At the GW (G0W0 from r2SCAN) level, scheelite-type SrZnF4 shows a calculated direct gap Eg^dir of 9.80 eV, a renormalisation factor Z at the valence-band maximum of 0.81, a renormalisation factor Z at the conduction-band minimum of 0.88, a calculated band-gap energy (incl. SOC) of 9.79 eV and a calculated spin-orbit-corrected direct band-gap energy of 9.79 eV.
At the HSE level, Rb2Cd2PdBr8 [C2/m, #12] shows a calculated direct gap Eg^dir of 2.88 eV and a calculated band-gap energy (incl. SOC) of 2.81 eV.
At the r2SCAN+U level, MnV5(PO4)6 [P1, #1] shows a calculated direct gap Eg^dir of 0.18 eV.
At the HSE level, Eu2AlTiO6 [P21/c, #14] shows a calculated direct gap Eg^dir of 0.19 eV.
At the HSE level, K2Li3F5 [Amm2, #38] shows a calculated direct gap Eg^dir of 8.62 eV and a calculated band-gap energy (incl. SOC) of 8.61 eV.
At the r2SCAN+rVV10 level, C3H6Cl9N7OP6 [P-1, #2] shows a calculated direct gap Eg^dir of 4.40 eV.
At the HSE level, Cs3PO3F2 [Fmm2, #42] shows a calculated direct gap Eg^dir of 6.27 eV and a calculated band-gap energy (incl. SOC) of 6.27 eV.
At the HSE level, Rb3PuSb2Te6 [C2/m, #12] shows a calculated direct gap Eg^dir of 1.90 eV.
At the HSE level, Rb3Sc3PaTe8 [R-3m, #166] shows a calculated direct gap Eg^dir of 1.63 eV.
At the r2SCAN+rVV10 level, Ba2ZnUTe5 [Cmc21, #36] shows a calculated direct gap Eg^dir of 0.60 eV and a calculated band-gap energy (incl. SOC) of 0.24 eV.
At the HSE level, GdAg2O4 [C2/c, #15] shows a calculated direct gap Eg^dir of 1.73 eV.
According to HSE, SrMgCo2F8 [P2/m, #10] has a calculated direct gap Eg^dir of 5.19 eV.
At the HSE level, CuTc2O8 [P-1, #2] shows a calculated direct gap Eg^dir of 3.75 eV.
At the HSE level, MnTeS4 [P2/m, #10] shows a calculated direct gap Eg^dir of 0.37 eV.
According to HSE, BeGa2Te4 [I-4, #82] has a calculated direct gap Eg^dir of 1.89 eV, a calculated band-gap energy (incl. SOC) of 1.28 eV and a calculated spin-orbit-corrected direct band-gap energy of 1.57 eV.
According to r²SCAN, Ra2LaSbO6 [Fm-3m, #225] has a calculated direct gap Eg^dir of 4.62 eV and a calculated band-gap energy (incl. SOC) of 4.63 eV.
At the HSE level, CsCmO2 [P63/mmc, #194] shows a calculated direct gap Eg^dir of 3.43 eV and a calculated band-gap energy (incl. SOC) of 2.95 eV.
At the r²SCAN level, SmYNCl3 [C2/m, #12] (remark: 4f levels left out) shows a calculated direct gap Eg^dir of 3.08 eV.
At the HSE level, C12H25NO5 [P1, #1] shows a calculated direct gap Eg^dir of 6.69 eV and a calculated band-gap energy (incl. SOC) of 6.51 eV.
According to HSE, Na3MgMn2O6 [P1, #1] has a calculated direct gap Eg^dir of 2.60 eV.
According to HSE, K3(BF4)F2 [Cmc21, #36] has a calculated direct gap Eg^dir of 7.80 eV and a calculated band-gap energy (incl. SOC) of 7.77 eV.
At the HSE level, Zr3Ni4Bi2Sb2 [I-42m, #121] shows a calculated direct gap Eg^dir of 1.30 eV, a calculated band-gap energy (incl. SOC) of 0.59 eV and a calculated spin-orbit-corrected direct band-gap energy of 1.25 eV.
At the HSE level, MgCr2Se4 [Fd-3m, #227] shows a calculated direct gap Eg^dir of 2.11 eV.
At the HSE level, Mn3VCl8 [R-3m] shows a calculated direct gap Eg^dir of 3.92 eV.
According to HSE, K3Ge2Nb3O13 [P-62m, #189] has a calculated direct gap Eg^dir of 3.96 eV and a calculated band-gap energy (incl. SOC) of 3.96 eV.
According to r2SCAN+rVV10, C19H18N2O [Cc, #9] has a calculated direct gap Eg^dir of 1.99 eV.
According to HSE, CsLiSiP2 [C2/m, #12] has a calculated direct gap Eg^dir of 1.20 eV and a calculated band-gap energy (incl. SOC) of 1.15 eV.
According to HSE, Ba3GeO5 [R3m, #160] has a calculated direct gap Eg^dir of 4.10 eV and a calculated band-gap energy (incl. SOC) of 4.09 eV.
According to r²SCAN, Ca3Cd2O5 [C2/m, #12] has a calculated direct gap Eg^dir of 2.56 eV.
According to HSE, Ga3AlN4 [Pm, #6] has a calculated direct gap Eg^dir of 3.72 eV and a calculated band-gap energy (incl. SOC) of 3.72 eV. Measurements on Ga3AlN4 (alloy, P63mc) find a band gap of 3.95 eV (film, 106 nm, 300 K, spectroscopic ellipsometry).
At the HSE level, SrPb2US6 [R3, #146] shows a calculated direct gap Eg^dir of 2.13 eV, a calculated band-gap energy (incl. SOC) of 1.63 eV and a calculated spin-orbit-corrected direct band-gap energy of 1.80 eV.
According to HSE, Rb2CePu2S6 [C2/m, #12] has a calculated direct gap Eg^dir of 1.14 eV.